Computed values

Within r2SCAN, InAl5P2As4 [P3m1] (under an applied pressure of 1.5 GPa) is found to have a hole mass (harmonic mean over directions) of 0.316 m_e.

Na3BrI2 [Cc] was studied in PBEsol+D3(BJ) (remark: doubtful: it includes the strain energy of another functional's geometry), where its formation energy equals -1.6 eV per atom.

Within PET-OMat-S (machine-learned potential), Rh2Pt3Cu2 [R3m] is found to have a lowest optical phonon at the zone centre (negative if imaginary) of 37.12 cm⁻¹.

PbCdTe2 [R3m] was studied in PBEsol, where its hole mass (harmonic mean over directions) equals 0.446 m_e.

Within LDA, FeIr2Ga [Fm-3m] (under an applied pressure of 6 GPa) is found to have a computed band gap of 0.0 eV.

When Sb2Te2Se (R-3m) is measured, the bulk modulus is 44 GPa (powder, high-pressure X-ray diffraction). Within PBEsol, Sb2Te2Se [Immm] is found to have a bulk modulus of 39 GPa.

CaCoNi2Ga4 [R-3m] was studied in SevenNet-0 (machine-learned potential), where its formation energy equals -0.4 eV per atom.

BaLaNaS3 [Cmcm] was studied in WC, where its volume equals 27 Å³ per atom.

In4GaN5 [I4/m] was studied in GFN1-xTB (tight binding), where its lowest optical phonon at the zone centre (negative if imaginary) equals -130.9 cm⁻¹.

ScRhSi [Pnma] was studied in PBEsol, where its formation energy equals -1.2 eV per atom.

C6H18Cl4P2Si [P21/c] (under an applied pressure of 0.5 GPa) was studied in r2SCAN+rVV10 (remark: doubtful), where its mean electron effective mass equals 2.38 electron masses.

Within PET-MAD-S 1.6 (machine-learned potential), YPd6Sb [P4/mmm] (+1.2% [001] uniaxial strain) is found to have a volume of 17 Å³ per atom.

Within r2SCAN, Co2TaSi2 [I4/mmm] is found to have a volume of 12 Å³ per atom.

Hf4Al3 [P6/mmm] was studied in PET-OMat-S (machine-learned potential), where its volume equals 19 Å³ per atom.

A15 Mo3Al [Pm-3n] (-2% [111] uniaxial strain) was studied in EAM (force field), where its energy relative to the unstrained cell equals 4.637 meV/atom and its uniaxial stress, positive in tension equals -4.432 GPa.

Within TM, HfZr2N [Immm] is found to have a computed band gap of 0.0 eV.

HfRh4In2Si [P4/mmm] (biaxially strained by -2% in the (001) plane) was studied in rVV10, where its density of states within about 0.2 eV of the Fermi level equals 0.436 states/eV per atom.

In5N3P2 [R3m] was studied in r2SCAN, where its density of states within about 0.2 eV of the Fermi level equals 0.070 states/eV per atom.

Within HSE06, In3AlSb2As2 [P3m1] is found to have a volume of 30 Å³ per atom.

Within PET-OMAD-S (machine-learned potential), Cd3ZnTe4 [C2/m] is found to have a lowest optical phonon at the zone centre (negative if imaginary) of 10.33 cm⁻¹.

NiAu2In2 [P-3m1] was studied in PBEsol+DMFT, where its largest lasting moment of a d shell in the paramagnet equals 0.487 μB, its largest instantaneous moment of a d shell equals 1.010 μB and its mass enhancement of the quasiparticles equals 2.176.

Within DD-r2SCANH, tungsten trisulfide (WS3) [Pbcn] (under an applied pressure of 1.5 GPa) (remark: doubtful: the step to a band edge, which was taken from another method's bands, may not hold here) is found to have a computed band gap of 1.2 eV.

tungsten diarsenide (WAs2) [Pa-3] was studied in WC, where its density of states within about 0.4 eV of the Fermi level equals 1.318 states/eV per atom.

Within optB88-vdW, NiPtSi4 [P21212] is found to have a volume of 15 Å³ per atom.